DFT results

| compound | symmetry | case | theory | remark | result | lab value |
|---|---|---|---|---|---|---|
| WAl4 | Cm | - | revPBE+D3 | - | net spin moment 0.00 μB/atom | - |
| chalcopyrite CdGeAs$_{2}$ | - | - | r2SCAN+rVV10 | - | bulk elastic modulus 64 GPa | bulk modulus = 69.7 GPa |
| MnCoNiLi$_{3}$O$_{6}$ | C2, monoclinic | - | r2SCANh | - | computed band gap 2.91 eV | - |
| B1 RbF | - | - | PBEsol, at 300 K with vibrations, on the crystal relaxed again in that | - | cell volume per atom 22.9 Å^3/atom | volume = 22.43 Å³/atom (diffraction) |
| FeGdO3 | #62 | - | r2SCAN+D4 | - | E$_{form}$ -2.81 eV atom⁻¹ | formation enthalpy = -1360 kJ/mol (298.15 K, solid-state electrochemical cells and DSC) |
| β-Mo$_{2}$N | - | - | PBEsol | - | net spin moment 0.00 μB/atom | - |
| TiBa$_{2}$Ge$_{2}$O$_{8}$ | Cmm2, orthorhombic | - | r2SCAN+D4 | - | cell volume per atom 15.7 Å^3/atom | volume = 15.61 Å³/atom (diffraction) |
| B2 RhAl | Pm-3m | - | r2SCAN+D4 | - | E$_{form}$ -1.18 eV atom⁻¹ | formation enthalpy = -1.102 eV/atom (powder, direct synthesis calorimetry) |
| B1 PbTe | - | on the r2SCAN+rVV10 structure | evGW0 | - | computed band gap 1.28 eV | band gap = 0.29 eV (bulk) |
| tetragonal YPO$_{4}$ | - | - | PBE | - | length of lattice vector a 6.975 Å; lattice parameter c 6.052 Å | a = 6.882, c = 6.018 Å (zircon) |
| skutterudite CoSb$_{3}$ | - | - | r2SCAN0 | without LO-TO splitting | highest phonon wavenumber at q = 0 (without LO–TO splitting) 287 cm⁻¹ | highest zone-centre phonon = 275 cm⁻¹ (skutterudite, infrared-active Fu mode, far-infrared reflection) |
| rhombohedral Bi$_{2}$Te$_{3}$ | R$\bar{3}$m, rhombohedral | - | HSE06+D3 | - | length of lattice vector a 4.316 Å; lattice parameter c 30.119 Å | a = 4.383, c = 30.487 Å (293 K, maximum-melting composition, slightly Bi-rich) |
| ScOs2 | P63/mmc | - | HSE06+D3 | - | E$_{form}$ -0.38 eV atom⁻¹ | - |
| CaTa4O11 | P6322 | - | rVV10 | - | computed band gap 3.57 eV | band gap = 4.4 eV (powder) |
| VAgCs$_{2}$S$_{4}$ | Fddd, orthorhombic | - | PBE0 | - | computed band gap 3.19 eV | - |
| Ir | - | - | HSE06+D3 | - | cell volume per atom 13.6 Å^3/atom | volume = 14.15 Å³/atom (diffraction) |